Simulation summary

At the HSE06 level, Zn₅HgMg₂Se₈ [P3m1] shows an enthalpy of formation of -0.92 eV atom⁻¹.
At the r2SCAN level, HfCuAgSe₃ [Cmcm] shows an electron band mass of 0.36 m0.
At the r2SCAN+D3(BJ)-ATM level, Ga₂Al₂SiO₈ [C2/m] (remark: doubtful: it includes the strain energy of another functional's geometry) shows an enthalpy of formation of -2.75 eV atom⁻¹.
According to r2SCAN, HfPdNiGa [F-43m] has an average volume per atom of 15.0 Å3/atom.
According to r2SCAN+D3(BJ)-ATM, Ga₃InPSb₂As [Pmm2] (uniaxial [001] strain of -2%) has an E(ε) − E(0) of 2.219 meV atom⁻¹ and a σ_uniaxial (tensile > 0) of -1.332 GPa.
According to MACE-MPA-0 (machine-learned potential), RbCu2VS4 [Ama2] (+4.5% shear strain between [100] and [010]) has an E(ε) − E(0) of 0.987 meV atom⁻¹ and a σ_shear of 0.283 GPa.
According to PBEsol, AuIn3As2Te2 [P-4m2] has an average volume per atom of 30.4 Å3/atom.
According to HSE06, Cs₂GeF₄Br₂ [I4/mmm] has a crystal density of 3.555 g/cm3, a mean NN distance of 2.236 Å, a unit-cell edge length a of 7.505 Å, a c of 9.524 Å and a mean nearest-neighbour (NN) distance of cesium for a coordination number of 4 of 3.079 Å.
According to PET-OMat-S (machine-learned potential), Ta4CSb2P [P-3m1] has a lowest zone-center optical phonon frequency (negative if imaginary) of 59.34 cm-1.
At the r2SCAN level, Ag₄TeS₇ [P1] shows a Voigt–Reuss–Hill shear modulus of 11.28 GPa, a VRH-averaged elastic modulus E of 30.21 GPa, a maximum zone-centre vibrational frequency of the computational cell of 444.9 cm-1, a Poisson's ratio (Hill) of 0.339, a longitudinal acoustic velocity (polycrystalline average) of 3.115 km s⁻¹ and a S-wave velocity of the polycrystalline material of 1.536 km s⁻¹.
According to PBEsol, Al₃Cu₂La [P6/mmm] has an average volume per atom of 17.3 Å3/atom.
According to r2SCAN, RhPS [P2₁3] has a crystal density of 6.074 g/cm3, a mean NN distance of 2.214 Å, a unit-cell edge length a of 5.661 Å and an average distance from the S site to its 4 nearest neighbors of 2.347 Å. In experiments on RhPS (pyrite type), the density is 6.14 g/cm³ (298 K, X-ray density).
At the PBEsol level, GaAuTe₂ [I4̄2d] (using the AgGaTe₂ cell parameters) shows a lowest zone-center optical phonon frequency (negative if imaginary) of 24.02 cm-1.
According to optB88-vdW, ZrS (zirconium monosulfide) [P4/nmm] has an average volume per atom of 18.0 Å3/atom. Measurements on it find a volume of 19.88 Å³/atom (diffraction).
At the BEEF-vdW level, Co3Ag2Cu [C2/m] shows an enthalpy of formation of 0.29 eV atom⁻¹.
According to PBEsol, MgAg2Zn3 [P6/mmm] (on the lattice of MgPd2Zn3) has an electronic density of states near the Fermi level (within about 0.2 eV) of 0.273 states/eV per atom, a ħω_p (directional average) of 6.798 eV, an ω_p (basal plane) of 6.271 eV, a ħω_p,c of 7.744 eV, a ρ × λ (directional average) of 11.52 10⁻¹⁶ Ω m² and a ρλ figure of merit for basal-plane transport of 12.89 10⁻¹⁶ Ω m².
According to PBEsol, Ti2RuSi2 [Immm] (+1.6% biaxial strain in the (001) plane, other dimensions held) (remark: without LO-TO splitting) has an ω_max(Γ) of 471 cm-1.
According to HSE06, ZrO₂ (zirconia) [C2/m] has a calculated bandgap of 6.03 eV. Experimentally, ZrO2 (phase not stated) has a band gap of 5.7 eV (approximate).
At the PBEsol level, WZr₅C₃ [P3m1] shows an enthalpy of formation of -0.53 eV atom⁻¹.
At the r2SCAN level, Sn₂BaTe₃ [P3̄m1] shows an enthalpy of formation of -0.82 eV atom⁻¹.
According to LDA, L12 InPt₃ [Pm3̄m] (under biaxial strain of +1.6% in the (111) plane) has an average volume per atom of 15.8 Å3/atom. In the lab, unstrained InPt3 (Pm-3m) shows a volume of 15.86 Å³/atom (diffraction).
According to SevenNet-0 (machine-learned potential), SnZn₂Ba [R3̄m] has a C44 of 11.68 GPa, a Poisson's ratio (Hill) of 0.397, a longitudinal acoustic velocity (polycrystalline average) of 2.784 km s⁻¹, a S-wave velocity of the polycrystalline material of 1.149 km s⁻¹ and a Debye temperature from elastic constants of 129.1 K.
According to N12, BeZnSi₂Bi₄ [I4̄] has a lowest zone-center optical phonon frequency (negative if imaginary) of 43.06 cm-1.
At the OFR2 level, V4Cr [I4/m] shows an electronic density of states near the Fermi level (within about 0.2 eV) of 1.416 states/eV per atom.